C7H12Cl6N6O6 [C2], at 2 GPa by PET-OMat-S+D3(BJ) (machine-learned potential) -> volume 10.9 Å³/atom; vs experiment: C7H12Cl6N6O6 (C2) at ambient pressure: volume = 12.30 Å³/atom (295 K, diffraction)
C3H5NS2 [P-1, no. 2] by HSE06+D3 -> calculated smallest direct gap 4.023 eV, hole mass (harmonic mean over directions) 1.354 m_e
ordered FeSbSe0.75S0.25 [P1, no. 1], at 5 GPa by HSE06 -> calculated smallest direct gap 1.588 eV
V2ZrSe4Te2 [P3m1, no. 156] by rev-vdW-DF2 -> net magnetic moment 0.24 μB/atom
Pt7Co2 [P-31m, no. 162] by PBEsol -> net magnetic moment 0.67 μB/atom
PbCaLi2Cl6 [R3, no. 146] by r2SCAN-L (remark: doubtful: it includes the strain energy of another functional's geometry) -> formation energy -1.97 eV/atom
chalcopyrite CuGaS2 [I-42d], +0.75% uniaxial strain along [100] by PBEsol -> calculated band gap 0.83 eV; vs experiment: unstrained CuGaS2 (chalcopyrite, I-42d): band gap = 2.4 eV (300 K)
SrS3 [Aea2, no. 41], -1.2% biaxial strain in the (001) plane by GLLB-SC -> mean electron effective mass 0.84 m_e
InAu2Y2 [P4/mbm, no. 127] by PBEsol -> formation energy -0.85 eV/atom
HfSiC2 [P63mc, no. 186] by B3LYP -> calculated band gap 2.30 eV
KCO2H [Cmcm, no. 63], +2% biaxial strain in the (100) plane, other dimensions held by HSE06 -> onset of strong absorption (10 per μm) 7.302 eV, reflectance at 589 nm 3.583 %, refractive index at 589 nm 1.467, extinction coefficient at 589 nm 0.000, refractive index at 193 nm 1.658, extinction coefficient at 193 nm 0.002
In2Sc3GaN6 [Pm] by HSE06 -> mean electron effective mass 0.26 m_e
CdZrSi2O7 [C2] by LAK -> median energy of the optical transitions 10.81 eV
HgSnPbSe3 [P21/m, no. 11] by SOGGA -> formation energy -0.31 eV/atom
ordered Ga0.25Al0.75P0.5As0.5 [Amm2, no. 38], -2.4% biaxial strain in the (010) plane, other dimensions held by HSE06 -> calculated smallest direct gap 1.859 eV, energy relative to the unstrained cell 16.40 meV/atom, mean in-plane stress, positive in tension -5.291 GPa
Sr2SnO2S2 [C2/m] by r2SCAN -> lattice constant a 12.18 Å, lattice constant b 3.831 Å, lattice constant c 7.024 Å, density 4.621 g/cm³, mean distance to the nearest neighbour 2.302 Å, β of the conventional cell 121.2 °
In2Ga3Sb5 [Cm] by HSE06 (remark: doubtful: two programs disagree under PBEsol) -> density 5.563 g/cm³
ZnHg3Mg2S6 [P3m1, no. 156], at 0.5 GPa by HSE06 -> lattice constant a 4.063 Å, lattice constant c 19.88 Å, density 5.304 g/cm³, mean distance to the nearest neighbour 2.461 Å, shortest distance from Hg to its first shell of neighbours 2.533 Å, longest distance from Hg to its first shell of neighbours 2.547 Å
Ni4Ru5Nb3 [Pmmm, no. 47] by HISS -> volume 13.1 Å³/atom
SnPb4S4Te [R3m, no. 160] by PBEsol -> lattice constant a 4.227 Å, lattice constant c 51.70 Å, density 7.492 g/cm³, mean distance to the nearest neighbour 2.955 Å
Be4Zn2Se5Te [P3m1], -0.5% biaxial strain in the (0001) plane by PBEsol0 -> calculated band gap 3.47 eV
C2ClNO [P-1] by HSE06+D3 -> mean electron effective mass 4.35 m_e
Ga2Pt4TiMg [Amm2, no. 38] by optPBE-vdW (remark: doubtful: it includes the strain energy of another functional's geometry) -> formation energy -0.75 eV/atom
TiNiCo2 [P4/mmm] by PBEsol -> density of states within about 0.2 eV of the Fermi level 0.945 states/eV per atom, mean Fermi velocity 2.384 10⁵ m/s, spin polarisation near the Fermi level -51.83 %, largest spin moment on one atom 0.874 μB, magnetocrystalline anisotropy (positive for an easy axis) 0.026 meV/atom, magnetocrystalline anisotropy per volume (positive for an easy axis) 0.370 MJ/m³